Al3 In3 N2 Sb4 (space group P3m1) by PBEsol => volume 24.7 Å³ per atom
As2 Ga1 In5 Sb4 (space group C2), (001) in-plane biaxial strain of +1.5% by PET-OMAD-S (machine-learned potential) => volume 31.8 Å³ per atom
Ti6Ru2Zn3Cd (space group I4mm) by MACE-MPA-0 (machine-learned potential) => volume 15.8 Å³ per atom
Ge2Sn5Si (space group Cmm2) by HSE06 => volume 31.6 Å³ per atom
MnRhPtZn (space group F-43m) by PBEsol => volume 13.6 Å³ per atom
Mn1 O6 Pd2 Pt1 (space group Cmmm) by MACE-MPA-0 (machine-learned potential) => volume 11.7 Å³ per atom
K3 Ta1 Te4 (space group I-43m) by r²SCAN => volume 39.5 Å³ per atom
1T-platinum disulfide (space group P-3m1) by SCAN+rVV10 => volume 18.9 Å³ per atom [experiment: volume 18.26 Å³/atom (diffraction)]
LiTi2C (space group R3m) by PBEsol => volume 14.9 Å³ per atom
Ni5 V1 (space group P4/mmm) by MACE-MPA-0 (machine-learned potential) => volume 11.2 Å³ per atom
cubic antiperovskite Ca3GeO (space group Pm-3m) by r²SCAN => volume 20.8 Å³ per atom [experiment: volume 21.14 Å³/atom (diffraction)]
Pb1 Se3 Ti1 (space group P4mm) by PET-OMAD-S (machine-learned potential) (remark: doubtful: it relaxed to a cell whose proportions differ from the given one's by over 8%) => volume 26.2 Å³ per atom
Al5P3BiSb (space group R3m) by HISS => volume 23.9 Å³ per atom
Be3ZnSeTe3 (space group Pm), -2% biaxial strain in the (100) plane by r²SCAN => volume 22.0 Å³ per atom
Be2 Mg1 N2 (space group P-3m1) by r²SCAN => volume 7.6 Å³ per atom [experiment: volume 7.70 Å³/atom (diffraction)]
Cd1 Pb2 Sn1 Te4 (space group R3m) by PBEsol => volume 31.2 Å³ per atom
Pt1 S1 Sn1 Te3 (space group P3m1), -0.5% [11-20] uniaxial strain by SCAN+rVV10 => volume 25.5 Å³ per atom
Cd3 Mg2 S5 (space group Imm2), (100) in-plane biaxial strain of +2% by PBEsol => volume 24.3 Å³ per atom
Ru1 Si2 Ti2 (space group C2/m) by PBEsol => volume 14.5 Å³ per atom
half-Heusler NbIrGe (space group F-43m), +3% [111] uniaxial strain by PBEsol => volume 17.8 Å³ per atom [experiment: unstrained NbIrGe (Pnma): volume 15.52 Å³/atom (diffraction)]
O4 Ra3 S2 Sr3 (space group P-1) by PET-MAD-S 1.6 (machine-learned potential) => volume 26.1 Å³ per atom
Hf1 Ni1 Pt2 (space group P4/mmm) by LDA => volume 14.4 Å³ per atom
K1 O2 Rb1 Tl2 (space group Cm), (010) in-plane biaxial strain of -1.6% by r2SCAN+D3(BJ) => volume 23.5 Å³ per atom
BeCd2Te3 (space group P3m1), +2.4% biaxial strain in the (0001) plane by SevenNet-0+D3(BJ) (machine-learned potential) => volume 30.7 Å³ per atom